Calculated properties

Crystal; Symmetry; Functional; Remark; Formation enthalpy [eV per atom]; experiment
trigonal Nb₂S₄Se₂W; P3m1; mBEEF; doubtful: it includes the strain energy of another functional's geometry; -0.9; -
trigonal ordered W₀.₅Mo₀.₅S₁.₂₅Te₀.₇₅; P3m1; rev-vdW-DF2; -; -0.6; -
trigonal CuNi₂PdSn₄; P-3m1; HSE; -; -0.3; -
trigonal ordered ZrS₀.₅Se₁.₂₅Te₀.₂₅; P3m1; rev-vdW-DF2; -; -1.4; -
Ta2NbPO10; Cm; GGA-PBEsol; -; -2.6; -
orthorhombic CO₂; Cmce; MACE-MPA-0 (machine-learned potential); doubtful: it includes the strain energy of another functional's geometry; -1.5; -
Nb3Ti2Mo2; R-3m; RPA@r2SCAN; -; 0.0; -
rhombohedral MgO₃Ti; R-3c; r²SCAN; -; -3.2; MgO3Ti (R-3): formation enthalpy = -1570 kJ/mol (298 K, Kubaschewski's thermochemical tables)
monoclinic MgRhSi₂; P2₁/m; GGA-PBEsol; -; -0.5; -
tetragonal Cd₂HgS₂Se; I4mm; PBEsol+D3(BJ); doubtful: it includes the strain energy of another functional's geometry; -0.4; -
tetragonal AlAuO₂; I-42d; MACE-MPA-0 (machine-learned potential); -; -1.7; -
cubic BaNiO₃; Pm-3m; r²SCAN; -; -1.6; -
hexagonal Cd₃Ga₃PdSn₂; P-62m; GGA-PBEsol; -; -0.1; -
tetragonal BBaNPd; P4/nmm; r²SCAN; -; -0.9; -
monoclinic As₃BiSb₂Sc₆; C2/m; SevenNet-0 (machine-learned potential); -; -1.1; -
trigonal Hf₃S₃Se₇Sn₂; P3m1; rev-vdW-DF2; -; -1.0; -
rhombohedral ordered Si₀.₅Ge₀.₁Sn₀.₄; R3m; LAK; doubtful: it includes the strain energy of another functional's geometry; 0.2; -
orthorhombic C₃Ti₃Zr; Cmcm; BLYP; doubtful: it includes the strain energy of another functional's geometry; -0.9; -
SrSiF; R-3m; MS2; doubtful: it includes the strain energy of another functional's geometry; -2.1; -
monoclinic ordered Al₀.₂₅In₀.₇₅S; Cc; r²SCAN; doubtful: it includes the strain energy of another functional's geometry; -0.8; -
orthorhombic Cu₃Mg; Pmmn; PET-MAD-S 1.6 (machine-learned potential); -; 0.0; -
cubic Au₃Ni₅Sn₄Zr₄; P-43m; r2SCAN+rVV10; -; -0.4; -
trigonal CuGaP₂Se₆; P-31c; OFR2; doubtful: it includes the strain energy of another functional's geometry; -0.2; -
orthorhombic ordered In₀.₂Al₀.₈P₀.₈Sb₀.₂; Imm2; SevenNet-l3i5 (machine-learned potential); -; -0.5; -